First-principles data

V2O5 (space group C2/m) by r2SCAN+U -> volume 12.8 Å³/atom; vs measured: volume 12.42 Å³/atom (diffraction)
CaYNbVO₆ (space group Pc), gap: own, wavelength: 589, thickness: 30 by r2SCAN+U with independent particles and r2SCAN+U's gap -> spread of the onset of absorption between polarisations 0.11 eV, absorption coefficient at 589 nm 16.28 per μm, limiting solar efficiency of a film 30 nm thick 13.8 %, electronic permittivity by independent particles 6.65
magnesium tin antimonide MgSnSb₂ (space group I4̄2d) by DFT-HSE06 -> calculated least direct gap 1.03 eV
Fe5NbO10 (space group P-1) by r2SCAN+U -> lowest optical vibration at Γ 107 cm⁻¹
platinum germanide PtGe₄ (space group Ccce) by DFT-r2SCAN -> density 9.07 g/cm³, energy above competing phases 161 meV/atom, cohesive energy 4.27 eV/atom, states at Fermi level 0.16 per eV per atom
silver copper oxide AgCu₃O₂ (space group R3̄m), temperature: 600, bands: hse06, carriers: holes, doping: 19 by AMSET without the carriers' screening of phonons (r2SCAN's bands fitted to HSE06's, with spin-orbit coupling) -> Seebeck coefficient with 10¹⁹ holes per cm³ at 600 K by AMSET 457 μV/K, peak power factor with holes at 600 K by AMSET 12.7 μW/(cm K²), peak power factor with holes at 600 K by AMSET along the best axis 15.6 μW/(cm K²), ratio of the best axis's peak power factor with holes at 600 K by AMSET to the worst axis's at that doping 2.3, peak figure of merit with holes at 600 K for an assumed lattice 0.42
In8Hf2O15 (space group C2/c) by DFT-r2SCAN -> bulk modulus 163 GPa
MgIn₂GeP₄ (space group I4̄) by DFT-HSE06 -> volume 23.8 Å³/atom